{"formula": "intermetallic CaNi3", "sg": "No. 194", "xc": "r2SCAN+rVV10", "V/N [Å³/atom]": 16.2}
{"formula": "chalcopyrite copper gallium selenide", "xc": "PBEsol", "V/N [Å³/atom]": 21.5, "experiment": "volume = 21.76 Å³/atom (293 K, diffraction)"}
{"formula": "CsMoP2Te7", "sg": "C2", "xc": "r2SCAN", "V/N [Å³/atom]": 38.8}
{"formula": "MgNiF5 (magnesium nickel fluoride)", "sg": "No. 15", "xc": "r2SCAN+U", "V/N [Å³/atom]": 11.5}